Computed values

DFT (LDA) gives Hg$_{3}$Zn$_{2}$MgS$_{5}$Se [Cm, No. 8] a volume of 22.7 Å^3/atom.
r²SCAN+SOC gives ordered Sn$_{0.4}$Ge$_{0.6}$ [R3m, No. 160] a volume of 27.6 Å^3/atom.
MACE-MPA-0 (machine-learned potential) predicts that Al$_{4}$Ga$_{3}$InP$_{8}$ [R3m, No. 160] has a volume of 21.5 Å^3/atom.
DFT (PBEsol) predicts that cubic Laves phase Cr$_{2}$Nb ((001)-plane biaxial strain: +1.5%) has a volume of 13.6 Å^3/atom. Experiment gives unstrained Cr2Nb (Fd-3m) a volume of 14.13 Å³/atom (diffraction).
DFT (PBEsol) predicts that chalcopyrite MgSiN2 [I-42d] has a volume of 10.6 Å^3/atom.
r²SCAN+D3(BJ)-ATM predicts that SnCaP$_{2}$O$_{8}$ [C2/m, No. 12] has a volume of 12.5 Å^3/atom.
DFT (r2SCAN) gives Cu$_{4}$Ag$_{2}$Ca [I4/mmm, No. 139] a volume of 16.1 Å^3/atom.
MEAM (force field) gives Si$_{5}$C [I-4m2, No. 119] a volume of 16.8 Å^3/atom.
hybrid DFT (HSE06) gives gallium [R-3m, No. 166] (under 3 GPa pressure) a volume of 21.0 Å^3/atom. Experimentally, Ga (Cmcm) at ambient pressure has a volume of 18.63 Å³/atom (220 K, diffraction).
WC predicts that InRbO$_{2}$ [R-3m, No. 166] has a volume of 15.3 Å^3/atom.
HISS predicts that CaCo$_{2}$SiGa [I4mm, No. 107] has a volume of 15.5 Å^3/atom.
DFT (r2SCAN) predicts that Sc$_{3}$Na$_{2}$RbTe$_{6}$ [Cm, No. 8] has a volume of 31.4 Å^3/atom.
DFT (r2SCAN) gives ScFe$_{2}$CrN [P4/mmm, No. 123] a volume of 12.1 Å^3/atom.
SevenNet-0 (machine-learned potential) gives Pb$_{2}$Li$_{2}$PSb [R3m, No. 160] a volume of 27.7 Å^3/atom.
DFT (r2SCAN) predicts that Hf2Mo [C2/m] has a volume of 19.8 Å^3/atom.
EAM (force field) gives Zr$_{3}$Mg [P-6m2, No. 187] a volume of 22.6 Å^3/atom.